## AgNbSe3 [Cmcm, orthorhombic]
r²SCAN results
total magnetic moment per atom: 0.0 Bohr magnetons per atom

## Zn2P2SeS5 [P-1, triclinic]
HSE06+D3 results
calculated VBM–CBM gap: 3.1 eV

## CsNb2S4 [Pmm2]
r²SCAN results
formation enthalpy: -1.5 eV per atom

## LaCuAs2 [C2/m, monoclinic]
r²SCAN results
formation enthalpy: -1.0 eV per atom

## BaNiN [Pbcm, orthorhombic]
r²SCAN results
largest local moment: 0.56 Bohr magnetons
magnetization: 0.00 T
magnitude of the spin polarization at the Fermi level: 0.0 %
E(lowest non-FM order) − E(FM): -30 meV per magnetic atom

## Li2MgS2 [P-3m1, trigonal], Li-on-Mg antisite
r²SCAN+rVV10, against HSE06's band edges results
donor ionisation energy (EC − ED): 4.64 eV
acceptor charge transition level referenced to the VBM: 0.47 eV
depth of the defect's deepest level from the nearer band edge: 0.47 eV

## Ca4SiP4 [P-43n, cubic]
r²SCAN results
crystallographic density Dx: 2.49 g/cm^3
ΔE vs. competing phases: -43 meV per atom
E_coh: 4.18 eV per atom

## thorium diselenide (ThSe2) [Fm-3m, cubic]
r²SCAN+rVV10 results
calculated VBM–CBM gap: 2.3 eV

## NV⁻ in 3C-SiC with back Sn+Sn+Sn at (0, 0, −2)% strain
r²SCAN hyperfine tensor results
dipolar coupling constant b for ¹³C on site C1: 22.8 MHz

## RaPd2 [Fd-3m, cubic]
GGA-PBE results
volume: 23 Å3/atom

## GaP, doped with 10^17.2 cm⁻³ Be, grown at 800 °C with anion share 0.35
HSE (33% exact exchange) defect energies in mass action results
remark: an upper limit
common logarithm of the compensating charge per cubic centimetre: 12

## LaAsTe [P21/m], no spin
r²SCAN results
crystallographic density Dx: 6.46 g/cm^3
E_coh: 4.49 eV per atom
D(EF): 0.155 per eV per atom

## Mg2ZnO3 [Immm, orthorhombic]
HSE results
calculated VBM–CBM gap: 4.8 eV

## GaAs–AlAs mixed crystal with 40% AlAs and Zn impurities at a density of 10^19 cm⁻³ (growth conditions: 650 °C, anion share 0.3)
VASP (PBEsol with hybrid band edges) results
remark: in holes, at the solubility limit
log10 of the doping limit in cm⁻³: 18.33

## KRhS2 [R-3m, rhombohedral]
r²SCAN+rVV10 results
formation enthalpy: -1.0 eV per atom

## Li2TiTeO6 [P-31c, trigonal]
HSE results
calculated lowest direct bandgap: 4.37 eV
experiment: Li2TiTeO6 (Pnn2): band gap = 3.67 eV

## dilute Sn in Cu (360 °C, +0.6 GPa)
PBEsol barriers and modes in the five-frequency model results
remark: positive pressure is hydrostatic tension
solute diffusion coefficient as log₁₀ D (D in cm²/s): -15.98

## NiCu2Zn [P4/mmm]
GGA-PBE results
volume: 12 Å3/atom
experiment: volume = 12.01 Å³/atom (diffraction)

## HfAsSe (111) [P4/nmm, tetragonal]
r²SCAN+rVV10 results
work function Φ: 4.0 eV

## Ba3RhO [Pnma, orthorhombic]
a learned potential, on a structure that the potential relaxed and DFT didn't results
volume after relaxation with a machine-learning interatomic potential instead of DFT: 27.95 Å3/atom
E_f (MLIP energy and geometry, not DFT-relaxed): -1.213 eV per atom
machine-learned force field energy above the hull of competing phases (MLFF-optimised geometry, not optimised by DFT): 30 meV per atom

## B19 WIr [Pmma], (001) surface
GGA-PBE results
surface energy γ: 2.5 J/m2

## Ce2N2BrCl [P4mm, tetragonal]
PBEsol with Hubbard-I f levels results
calculated Hubbard-I band gap, where it vanishes or is determined by a 4f level: 0.4 eV

## gold monoselenide (AuSe) [Fmmm, orthorhombic]
vdW-DF-cx results
total magnetic moment per atom: 0.0 Bohr magnetons per atom

## SrNi2Ge2 [I4/mmm, tetragonal]
r²SCAN results
formation enthalpy: -0.5 eV per atom